At the MACE-MPA-0 (machine-learned potential) level, spinel Y2ZnSe4 shows a volume per atom of 27.7 Å^3/atom. At the PBE+U level, SrDy2MnO5 in No. 127 shows a volume per atom of 13.4 Å^3/atom. At the DFT (PBE) level, α-MnTe in No. 194 shows a volume per atom of 23.5 Å^3/atom. In the lab, MnTe (P63/mmc) shows a volume of 25.70 Å³/atom (300 K, diffraction). According to DFT (PBE), FeCoPt2 in No. 216 has a volume per atom of 14.2 Å^3/atom. At the SevenNet-0 (machine-learned potential) level, Na2Cu4S3 in No. 12 (biaxial ε∥ = +2.4%, (010) plane) shows a volume per atom of 17.2 Å^3/atom. Experimentally, unstrained Na2Cu4S3 (C2/m) has a volume of 16.50 Å³/atom (diffraction). According to PET-OMat-S (machine-learned potential), Rb2LiVS4 in No. 70 has a volume per atom of 29.2 Å^3/atom. Experiment gives it a volume of 27.53 Å³/atom (diffraction). According to DFT (PBEsol), TaZrTi2Si4 in Pm has a volume per atom of 15.4 Å^3/atom. According to SevenNet-0 (machine-learned potential), ordered Ga0.5Al0.5N in No. 156 (17% unlike-species pairs, P3m1 ordering) has a volume per atom of 11.2 Å^3/atom. At the CHGNet 0.3.0 (machine-learned potential) level, NaBaNbBiO6 in F-43m (at 4 GPa) shows a volume per atom of 14.8 Å^3/atom. According to SevenNet-l3i5 (machine-learned potential), antiperovskite Sr3SnO has a volume per atom of 27.8 Å^3/atom. According to DFT-LDA, Li4NiPdAs4 in C2/m (+1% biaxial strain in the (001) plane) has a volume per atom of 16.8 Å^3/atom. At the DFT (PBE) level, Ga2AlAs3 in No. 119 (biaxial ε∥ = +1%, (001) plane) shows a volume per atom of 23.9 Å^3/atom. At the DFT-LDA level, PbSnC2 in No. 115 shows a volume per atom of 17.1 Å^3/atom. At the rev-vdW-DF2 level, Ga2InN2Sb in No. 156 shows a volume per atom of 18.3 Å^3/atom. At the MS2 level, Sr2CrN3 in No. 2 shows a volume per atom of 15.6 Å^3/atom. Measurements on it find a volume of 15.60 Å³/atom (173 K, diffraction). At the PET-OMat-S (machine-learned potential) level, BaTaS3 in No. 194 shows a volume per atom of 24.3 Å^3/atom. As measured, it has a volume of 23.31 Å³/atom (diffraction). According to DFT (PBE), InSbO2Se2 in No. 65 has a volume per atom of 20.1 Å^3/atom. At the DFT (PBE) level, ReCrO4 in No. 71 (+0.75% [001] uniaxial strain) shows a volume per atom of 10.6 Å^3/atom. Measurements on unstrained ReCrO4 (C2/m) find a volume of 10.23 Å³/atom (diffraction). According to DFT (r2SCAN), SrCu2As2 in No. 164 has a volume per atom of 20.6 Å^3/atom. At the PET-MAD-S 1.6 (machine-learned potential) level, ordered MgS0.5Se0.5 in No. 115 shows a volume per atom of 24.5 Å^3/atom. At the SevenNet-l3i5 (machine-learned potential) level, TiSn3S8 in No. 166 (biaxial ε∥ = +2.25%, (0001) plane) shows a volume per atom of 24.3 Å^3/atom. According to PBE+D4, sphalerite (ZnS) has a volume per atom of 19.6 Å^3/atom. As measured, it has a volume of 19.78 Å³/atom (diffraction). According to DFT (PBE), Ti4SiGe3 in Pmm2 has a volume per atom of 18.0 Å^3/atom. According to DFT (PBE), K2PbO3 in No. 63 has a volume per atom of 19.9 Å^3/atom. In the lab, K2PbO3 (P63/mcm) shows a volume of 15.87 Å³/atom (diffraction). According to DFT-LDA, rock salt ZrN has a volume per atom of 11.5 Å^3/atom. In experiments on it, the volume is 11.99 Å³/atom (diffraction). According to RPBE, AgCrSeTe in No. 160 (under 8 GPa) has a volume per atom of 22.9 Å^3/atom. According to PET-MAD-S 1.6 (machine-learned potential), Be2Zn3S4Se in No. 160 (+0.8% [11-20] uniaxial strain) has a volume per atom of 18.1 Å^3/atom. At the DFT-LDA level, BiI in No. 216 shows a volume per atom of 49.9 Å^3/atom. Measurements on BiI (C2/m) find a volume of 39.78 Å³/atom (diffraction). According to PET-OMat-S (machine-learned potential), RuCoNiSi6 in No. 156 has a volume per atom of 13.8 Å^3/atom. At the DFT (PBE) level, MgZnIn4O8 in No. 216 shows a volume per atom of 13.2 Å^3/atom. At the MACE-MPA-0 (machine-learned potential) level, Fe3Co2Ni in Cmmm (+1.5% biaxial strain in the (010) plane) (remark: doubtful: it relaxed to a cell whose proportions differ from the given one's by over 8%) shows a volume per atom of 11.9 Å^3/atom. At the DFT (PBEsol) level, ordered Hg0.5Zn0.5Te in No. 160 shows a volume per atom of 31.2 Å^3/atom.